Calculated properties

Within HSE06@PBE, SiO$_2$ (No. 141) (ε$_{biax}$ = +4.5% in the (100) plane, all other strains zero) is found to have a calculated band gap of 6.89 eV. In the lab, unstrained SiO2 (amorphous, fused silica) shows a band gap of 8.9 eV. Ba3ZrPb2O9 (P4/mmm) was studied in DFT (PBE), where its calculated band gap equals 0.00 eV. W$_2$CoSi (No. 216) was studied in DFT (PBE), where its calculated band gap equals 0.00 eV. Within WC, orthorhombic LaScO3 (Pnma) is found to have a calculated band gap of 3.92 eV. In experiments on it, the band gap is 6.0 eV (onset of optical conductivity). 2H-CuAlO$_2$ (No. 194) was studied in HSEsol, where its calculated band gap equals 3.54 eV. B31 NiSi (ε$_{biax}$ = -3% in the (010) plane, all other strains zero) was studied in DFT (PBEsol), where its calculated band gap equals 0.00 eV. In experiments on unstrained NiSi (Pnma), the band gap is 0 eV (a metal, no gap). HfZrO$_4$ (No. 59) was studied in DFT (PBEsol), where its calculated band gap equals 4.14 eV. Within DFT (PBE), tetragonal SiS2 (I-42d) is found to have a calculated band gap of 3.06 eV. Within PBE0@PBE, Si$_2$CGe (No. 122) (biaxially strained by +0.75% in the (100) plane) is found to have a calculated band gap of 1.70 eV. Within HSE06@PBE, Al$_{2}$GaInO$_{6}$ (R3) (+1.5% uniaxial strain along [11-20]) is found to have a calculated band gap of 4.67 eV. Ga3Al3P5As (P3m1) (+0.5% biaxial strain in the (0001) plane) was studied in HSE06@PBE, where its calculated band gap equals 2.01 eV. MgCdSe$_2$ (No. 156) (biaxially strained by +1.5% in the (11$\bar{2}$0) plane) was studied in HSE06 hybrid DFT, where its calculated band gap equals 2.13 eV. CsRbClI (P4mm) (-2.4% biaxial strain in the (001) plane) was studied in PBE0@PBE, where its calculated band gap equals 5.91 eV. Within r2SCAN meta-GGA, AgAu2Sn (Pmm2) (+3.6% uniaxial strain along [010], other dimensions held) is found to have a calculated band gap of 0.00 eV. Within DFT (PBEsol), cubic perovskite CdCsF3 (-2% biaxial strain parallel to (001)) is found to have a calculated band gap of 3.11 eV. HfZr$_2$O$_6$ (No. 164) was studied in HSE06@PBE, where its calculated band gap equals 5.47 eV.